We ran PET-OMAD-S+D3(BJ) (machine-learned potential) on In4TeSeS2 (No. 156) and found that its atomic volume is 27.3 A^3/atom.
We ran PET-OMat-S (machine-learned potential) on Al2In3ScN6 (No. 8) and found that its atomic volume is 13.9 A^3/atom.
We ran PET-OMat-S+D3(BJ) (machine-learned potential) on InScAlN3 (P21) and found that its atomic volume is 13.2 A^3/atom.
We ran PET-OMat-S (machine-learned potential) on tungsten diphosphide (No. 12) and found that its atomic volume is 14.9 A^3/atom. As measured, it has a volume of 14.60 Å³/atom (diffraction).